[PET-OMat-S (machine-learned potential)] Co3Ni2Cu2 (R3m, rhombohedral) (remark: without LO-TO splitting): highest phonon wavenumber at q = 0 (without LO–TO splitting) = 286 cm^-1
[GFN1-xTB (tight binding)] In6N5As (P31m) (remark: without LO-TO splitting): highest phonon wavenumber at q = 0 (without LO–TO splitting) = 433 cm^-1
[DFT-r2SCAN] K2LiSb (Cmcm, orthorhombic) (remark: without LO-TO splitting): highest phonon wavenumber at q = 0 (without LO–TO splitting) = 457 cm^-1
[DFT-r2SCAN] CaAuZn2Ge (I4mm) (remark: without LO-TO splitting): highest phonon wavenumber at q = 0 (without LO–TO splitting) = 216 cm^-1
[DFT (LDA)] MnPd2Ni (P4/mmm, tetragonal) (remark: not the ground state; without LO-TO splitting): highest phonon wavenumber at q = 0 (without LO–TO splitting) = 257 cm^-1
[DFT-PBEsol] KHgS (C2/m) (remark: without LO-TO splitting): highest phonon wavenumber at q = 0 (without LO–TO splitting) = 218 cm^-1
[r2SCAN+D3(BJ)] C3H20Cl2N2O5Pt (P-1, triclinic), at 1.5 GPa (remark: without LO-TO splitting): highest phonon wavenumber at q = 0 (without LO–TO splitting) = 3776 cm^-1
[DFT-PBEsol] Sr4Al5Zn (Amm2, orthorhombic) (remark: doubtful: it relaxed to a cell whose proportions differ from the given one's by over 8%; without LO-TO splitting): highest phonon wavenumber at q = 0 (without LO–TO splitting) = 314 cm^-1
[MACE-MPA-0 (machine-learned potential)] HfTi3SiC2 (Cmcm, orthorhombic) (remark: without LO-TO splitting): highest phonon wavenumber at q = 0 (without LO–TO splitting) = 574 cm^-1
[PET-OMAD-S (machine-learned potential)] Au2SiSe3 (Cmc2_1, orthorhombic) (remark: without LO-TO splitting): highest phonon wavenumber at q = 0 (without LO–TO splitting) = 425 cm^-1
[PET-OMat-S (machine-learned potential)] Ni3Bi (I4/mmm, tetragonal) (remark: without LO-TO splitting): highest phonon wavenumber at q = 0 (without LO–TO splitting) = 197 cm^-1
[MACE-MPA-0 (machine-learned potential)] HfNb2Mo (Immm, orthorhombic) (remark: without LO-TO splitting): highest phonon wavenumber at q = 0 (without LO–TO splitting) = 200 cm^-1
[MACE-MPA-0 (machine-learned potential)] MoMnIr6 (P-6m2, hexagonal) (remark: not the ground state; without LO-TO splitting): highest phonon wavenumber at q = 0 (without LO–TO splitting) = 199 cm^-1
[DFT-r2SCAN] Mn4Si7 (P-4c2, tetragonal), -1.6% uniaxial strain along [001] (remark: without LO-TO splitting): highest phonon wavenumber at q = 0 (without LO–TO splitting) = 553 cm^-1
[MACE-MPA-0 (machine-learned potential)] CrCu7 (Fm-3m, cubic) (remark: without LO-TO splitting): highest phonon wavenumber at q = 0 (without LO–TO splitting) = 257 cm^-1
[MACE-MPA-0 (machine-learned potential)] SnGe8C (R3m) (remark: without LO-TO splitting): highest phonon wavenumber at q = 0 (without LO–TO splitting) = 462 cm^-1
[DFT-PBEsol] HfTa (Pm-3m, cubic), -2.25% biaxial strain in the (001) plane (remark: without LO-TO splitting): highest phonon wavenumber at q = 0 (without LO–TO splitting) = 144 cm^-1
[PET-OMat-S (machine-learned potential)] YInTi2O7 (Imma) (remark: without LO-TO splitting): highest phonon wavenumber at q = 0 (without LO–TO splitting) = 774 cm^-1
[PET-OMat-S (machine-learned potential)] NpIr2Si2 (P4/nmm, tetragonal), +2.25% uniaxial strain along [001] (remark: not the ground state; without LO-TO splitting): highest phonon wavenumber at q = 0 (without LO–TO splitting) = 418 cm^-1
[DFT-PBEsol] BaPtSi3 (I4mm, tetragonal), -4.5% biaxial strain in the (001) plane (remark: without LO-TO splitting): highest phonon wavenumber at q = 0 (without LO–TO splitting) = 365 cm^-1
[PET-OMAD-S+D3(BJ) (machine-learned potential)] thiourea (CH4N2S) (Pnma), at 4.5 GPa (remark: without LO-TO splitting): highest phonon wavenumber at q = 0 (without LO–TO splitting) = 3367 cm^-1; vs experiment: CH4N2S (Pnma) at ambient pressure: highest zone-centre phonon 3377 cm⁻¹ (powder, FTIR transmission)
[DFT-PBEsol] ordered Al0.5Ga0.5N (P3m1, trigonal), +2.4% uniaxial strain along [0001], other dimensions held (remark: without LO-TO splitting): highest phonon wavenumber at q = 0 (without LO–TO splitting) = 670 cm^-1
[PET-OMat-S (machine-learned potential)] RuAg3Co2 (P3m1, trigonal) (remark: without LO-TO splitting): highest phonon wavenumber at q = 0 (without LO–TO splitting) = 254 cm^-1
[PET-OMat-S (machine-learned potential)] BaCdIn (C2/m) (remark: without LO-TO splitting): highest phonon wavenumber at q = 0 (without LO–TO splitting) = 116 cm^-1